{"compound": "Zr5Al3", "space_group": "I4/mcm, tetragonal", "method": "GGA-PBE", "maximum atomic magnetic moment μ_max [μ_B]": 0.19, "spontaneous magnetization [T]": 0.10, "Fermi-level spin polarization magnitude [%]": 14, "energy gain of the FM state over the most stable alternative spin configuration [meV per magnetic atom]": 0.0}
{"compound": "MnF4 (manganese tetrafluoride)", "space_group": "P-1, triclinic", "method": "r2SCAN+U", "cell volume per atom [Å3/atom]": 11.6}
{"compound": "Y2Sc6O3", "space_group": "I4/mmm, tetragonal", "method": "r²SCAN", "heat of formation [eV per atom]": -1.55}
{"compound": "tetragonal beryllium sulfate", "method": "GGA-PBE", "cell volume per atom [Å3/atom]": 12.3, "observed": "volume 11.59 Å³/atom (diffraction)"}
{"compound": "Ba3Ca2Sb3", "space_group": "P63/mcm", "method": "GGA-PBE", "ρ [g/cm³]": 4.68, "signed distance to the hull of all other phases (positive above) [meV/atom]": 45, "cohesive energy per atom [eV per atom]": 3.16, "density of states at the Fermi energy [per eV per atom]": 0.15}
{"compound": "PdS6Br2", "space_group": "P-1", "method": "rev-vdW-DF2", "cell volume per atom [Å3/atom]": 23.6}
{"compound": "LuIr2Si2", "space_group": "P4/nmm, tetragonal", "method": "r²SCAN", "ρ [g/cm³]": 12.61, "signed distance to the hull of all other phases (positive above) [meV/atom]": 30, "cohesive energy per atom [eV per atom]": 6.67, "density of states at the Fermi energy [per eV per atom]": 0.41}
{"compound": "NaZnP", "space_group": "P4/nmm, tetragonal", "method": "HSEsol", "calculated minimum direct band gap [eV]": 1.67, "ρ [g/cm³]": 3.59, "signed distance to the hull of all other phases (positive above) [meV/atom]": -98}
{"compound": "Na2MoF6", "space_group": "C2/m, monoclinic", "method": "r2SCAN+U", "heat of formation [eV per atom]": -2.89}
{"compound": "BaCo3V2O8(OH)2", "space_group": "R-3m", "method": "r2SCAN+U", "cell volume per atom [Å3/atom]": 11.8, "observed": "volume 11.82 Å³/atom (298 K, diffraction)"}
{"compound": "V2OsN", "space_group": "P63/mmc, hexagonal", "method": "r²SCAN", "cell volume per atom [Å3/atom]": 11.2}
{"compound": "Fe2HfBr10", "space_group": "P-1, triclinic", "method": "r2SCAN+rVV10", "magnetic moment per atom [μB/atom]": 0.00}
{"compound": "La3SbSe3", "space_group": "C2, monoclinic", "method": "r2SCAN+rVV10", "calculated band gap [eV]": 0.65}
{"compound": "Gd3GaC3", "space_group": "Pmma", "method": "r²SCAN", "ρ [g/cm³]": 7.47, "signed distance to the hull of all other phases (positive above) [meV/atom]": -7, "cohesive energy per atom [eV per atom]": 5.86, "density of states at the Fermi energy [per eV per atom]": 0.34}
{"compound": "TlAg3Se2", "space_group": "P-3m1, trigonal", "method": "HSE06", "calculated band gap [eV]": 2.04}
{"compound": "Rb2S", "space_group": "Pnma", "method": "an optimally tuned hybrid with spin-orbit coupling", "calculated band gap [eV]": 4.31}